Mn2CoGe [F-43m], external pressure of 4 GPa | r²SCAN (remark: doubtful) | lattice constant a: 5.737 Å | density: 8.493 g/cm³ | mean distance to the nearest neighbour: 2.484 Å | shortest distance from Co to its first shell of neighbours: 2.484 Å | longest distance from Co to its first shell of neighbours: 2.484 Å [measured: Mn2CoGe (F-43m) at ambient pressure: a = 5.8 Å (polycrystal, powder XRD)]
InCoS2 [R-3m], cell parameters taken from AuCoS2 | mBEEF | calculated band gap: 0.00 eV
Sc4ZrCd5 [P4/mmm], on the lattice of Sc4ZrZn5 | WC | calculated band gap: 0.00 eV
Lu4FeZn3 [P4/mmm] | MS1 | density of states within about 0.2 eV of the Fermi level: 0.638 states/eV per atom